Formula & Symmetry & System & Method & Remark & Result & observed \\
\hline
ZrSn$_{2}$S$_{5}$Se & P3m1 & - & PBE+D3(BJ) & - & volume 22.8 Å³ per atom & - \\
YAl$_{3}$Te$_{4}$ & I422 & - & r²SCAN & - & volume 27.7 Å³ per atom & - \\
BaSrTi$_{2}$O$_{6}$ & I4mm & -2.4% isotropic strain within the (001) plane & r²SCAN & - & volume 12.3 Å³ per atom & - \\
PbZn2S2Se & P3m1 & - & PBE & - & volume 25.8 Å³ per atom & - \\
HfTi$_{2}$VO$_{8}$ & P2 & +1% uniaxial deformation along [010] & LDA & doubtful & density of states within about 0.4 eV of the Fermi level 0.277 states/eV per atom; spin polarisation near the Fermi level 79.10 % & - \\
Ti$_{2}$Nb$_{4}$Fe$_{7}$ & R$\bar{3}$m & - & PBE & - & formation energy -0.18 eV per atom & - \\
PbSrZr2O6 & Cmmm & on the lattice of BaSrZr2O6 & r²SCAN & - & mean distance to the nearest neighbour 2.223 Å; mean distance from the Pb site to its 12 nearest neighbours 2.965 Å & - \\
Mg2Pb & P-3m1 & - & PET-MAD-S 1.6 (machine-learned potential) & - & lowest optical phonon at the zone centre (negative if imaginary) 63.06 cm⁻¹ & - \\
B31 NiSi & - & at p = 20 GPa & r²SCAN & - & volume 10.9 Å³ per atom & NiSi (Pnma) at ambient pressure: volume 12.09 Å³/atom (diffraction) \\
Ba3ZrHf2O9 & P4/mmm & +1% biaxial strain in the (001) plane, other dimensions held & HSE06@PBE & - & computed band gap 5.14 eV & - \\
YScGa2O6 & R3 & - & LDA & doubtful & hole mass (harmonic mean over directions) 2.172 m_e & - \\
MoN & P63/mmc & -1.6% biaxial strain in the (0001) plane & r²SCAN & - & density of states within about 0.2 eV of the Fermi level 0.338 states/eV per atom; energy relative to the unstrained cell 12.01 meV/atom; mean in-plane stress, positive in tension -12.54 GPa & - \\